How well do first-principles methods describe YFe5 (P6/mmm)?

### Volume
| source | value | notes |
|---|---|---|
| MACE-MPA-0 (machine-learned potential) | 14.75 Å³/atom | calculated |
| SevenNet-0 (machine-learned potential) | 14.37 Å³/atom | calculated |
| LDA | 12.98 Å³/atom | calculated |
| PBEsol | 13.46 Å³/atom | calculated |
| PBE | 14.21 Å³/atom | calculated |
| expt. | 13.90 Å³/atom | diffraction |

### Lattice constant a
| source | value | notes |
|---|---|---|
| PBEsol | 4.9 Å | calculated |
| expt. | 4.87 Å | diffraction |

### Lattice constant c
| source | value | notes |
|---|---|---|
| PBEsol | 3.884 Å | calculated |
| expt. | 4.06 Å | diffraction |